First-principles data

MgTa₂O₆ (P4₂/mnm, No. 136), Ru-on-Ta substitution, 1 out of 8 / r²SCAN / lattice parameter along the a axis: 4.713 Å / lattice parameter c: 9.166 Å / avg. dopant–NN distance (6 neighbors): 1.956 Å / relative change in volume per atom: -0.753 %
Al8NP7 (P-4m2), neutral P-on-N antisite, 64-atom cell, from the pure elements / WC (remark: doubtful: it includes the strain energy of another functional's geometry) / ΔE_f: 1.1 eV
V₂CS(11-20) surface (R-3m, No. 166), 9.1 Å slab / SevenNet-l3i5 (machine-learned potential) / surface energy: 2.0 J/m^2
Mn₃Pd₇(100) surface (C2/m, No. 12), 13.6 Å slab / HSE06 (remark: not the ground state) / near-Fermi-level density of states (DOS, window half-width ≈ 0.2 eV): 0.344 states/eV per atom / spin polarization ratio near the Fermi energy: -39.19 % / largest on-site spin moment: 4.507 Bohr magnetons
CaMgSbI (R-3m, No. 166), nanosheet, layer number N = 1 / PBEsol+D3 / E_vac − E_CBM: 3.5 eV
Hf₂InB₂(110) surface (Cmmm, No. 65), 6.1 Å slab / PBEsol / work function Φ: 3.7 eV
Cd₃Zn₄S₇ (Cm, No. 8), neutral Cd vacancy (site 1 of 3), 28-atom cell, μ_i = μ_i(pure element) / HSE06 (remark: doubtful: it includes the strain energy of another functional's geometry) / ΔE_f: 5.1 eV
GeBi₂Te₄ (R-3m, No. 166), Lu-on-Bi substitution, 1 out of 8 / r²SCAN+rVV10 / calculated widest gap in the density of states around E_F: 0.955 eV / calculated energy of the lowest unoccupied state relative to the highest occupied state: 0.955 eV; vs experimental value: undoped GeBi2Te4 (R-3m): band gap 0.2 eV
Cd₂Hg₂ZnS₅(010) surface (Cm, No. 8), 6.1 Å slab / HSE12s / calculated lowest direct band-gap energy E_dir: 2.414 eV
MgZn₂HgSSe₃ (Pm, No. 6) / MACE-MPA-0 (machine-learned potential) / polycrystalline shear wave velocity: 1.911 km/s / θ_D from elastic constants: 217.4 K
Ta₂VFe(110) surface (P4/mmm, No. 123), 8.7 Å slab / LDA / magnetic moment: 0.0 Bohr magnetons per atom
RuPt₂Al₄(11-20) surface (R-3m, No. 166), 10.5 Å slab / HSE06 / work function Φ: 4.9 eV